Calculated properties

Task: estimate the SCAN result for B2 MnPd (+1.5% (001) biaxial strain).
Answer: average DOS within approximately ±0.4 eV of the Fermi level 0.423 states/eV per atom

Task: estimate the DFT-LDA result for In₂AlP₂As in P3m1, No. 156.
Answer: me* 0.05 mₑ

Q: What does TASK give for GaAlO₃ in R3m, No. 160 (+0.8% (112̄0) biaxial strain)?
A: The me* is 0.35 mₑ.

Q: What does GGA-PBE give for CoZn₃ in P4₂/mnm, No. 136?
A: The net magnetic moment μ is 0.02 μB/atom.

Task: estimate the r2SCAN+rVV10 result for MoCrS₄ in P6̄m2, No. 187.
Answer: heat of formation -0.90 eV/atom

Task: estimate the GGA-PBEsol result for Al4PAs3 in R3m (+3% biaxial strain in the (0001) plane).
Answer: strain perpendicular to the (0001) plane -1.522 %

Q: What does GGA-PBE give for Mn₂PtPd in P4/mmm, No. 123 (remark: not the ground state)?
A: The net magnetic moment μ is 2.24 μB/atom.

Q: What does HSE06@PBE give for an ultrathin sheet of GeTe?
A: The computed energy band gap is 0.88 eV.

Task: estimate the GGA-PBE result for rhombohedral Al₄C₃ in R3̄m, No. 166 (under uniaxial strain of +1.2% in the [11̄00] direction).
Answer: volume 11.7 Å^3/atom
As measured, unstrained Al4C3 (R-3m) has a volume of 11.42 Å³/atom (diffraction).

Q: What does GGA-PBE give for AgAl in R3̄m, No. 166 (remark: doubtful)?
A: The Fermi velocity averaged over the Fermi surface is 9.598 10⁵ m/s.

Q: What does MACE-MPA-0 (machine-learned potential) give for GeSi₃ in Cmcm, No. 63 (under uniaxial strain of +3% in the [001] direction)?
A: The volume is 21.4 Å^3/atom.

Q: What does revTPSS give for Ba₂RuSnO₆ in P4/mmm, No. 123 (under uniaxial strain of +2% in the [100] direction)?
A: The average DOS within approximately ±0.2 eV of the Fermi level is 0.270 states/eV per atom, the spin polarization near the Fermi level is -72.71 % and the maximum spin magnetic moment on a single atom is 1.484 μB.

Task: estimate the MACE-MPA-0 (machine-learned potential) result for HfWCGe in R3m, No. 160.
Answer: min. optical phonon freq. at Γ (imag. as negative) 86.92 cm⁻¹

Task: estimate the DFT-LDA result for InAl₂As₃ in I4̄m2, No. 119.
Answer: min. optical phonon freq. at Γ (imag. as negative) 62.12 cm⁻¹

Q: What does GGA-PBEsol give for MoPt₂Si₃ in Pmc2₁, No. 26 (under uniaxial strain of -1.5% in the [001] direction)?
A: The average DOS within approximately ±0.4 eV of the Fermi level is 0.203 states/eV per atom, the E(ε) − E(0) is 3.503 meV atom⁻¹ and the applied uniaxial stress (σ > 0 for tension) is -5.052 GPa.

Q: What does GGA-PBE give for Ta₂W₂GeSi₇ in Imm2, No. 44?
A: The average DOS within approximately ±0.4 eV of the Fermi level is 0.263 states/eV per atom.